Simulation summary

| compound | space group | system | method | remark | calculated direct band gap [eV] | experiment |
|---|---|---|---|---|---|---|
| trigonal CdPbS₂ | P3m1, #156 | same cell size and shape as PbCdSe₂ | HSE06 | - | 2.359 | - |
| trigonal Zn₃Mg₃TeS₂Se₃ | P31m, #157 | - | PBE | - | 1.634 | - |
| beta-Ga₂Se₃ | - | (001)-plane biaxial strain: -2.25% | HSE06@PBE | - | 2.022 | unstrained Ga2Se3 (β, Cc): band gap = 1.98 eV (300 K, electrical) |
| rhombohedral ScInN₂ | R3m, #160 | - | PBEsol | - | 1.333 | - |
| TiNF | F-43m | on the lattice of HfNF | GW (G0W0@LDA) | - | 2.965 | - |
| InPS4 | I-4 | - | r²SCAN | - | 2.834 | band gap = 3.44 eV |
| tetragonal BiBaS₂F | P4/nmm, #129 | same cell size and shape as SrBiS₂F | HSE06@PBE | doubtful | 1.212 | - |
| BaLa2ZrO6 | P21/c | -1% uniaxial strain along [010] | PBEsol | - | 2.385 | - |